Calculated properties

According to PET-OMAD-S (machine-learned potential), SiC (P3m1) (+2% uniaxial strain along [1-100]) has a volume of 10.5 Å^3/atom. Measurements on unstrained SiC (R3m) find a volume of 10.33 Å³/atom (diffraction).
According to WC, Ir2Ti2Lu (I4/mmm) has a density of states within about 0.2 eV of the Fermi energy of 0.917 states/eV per atom.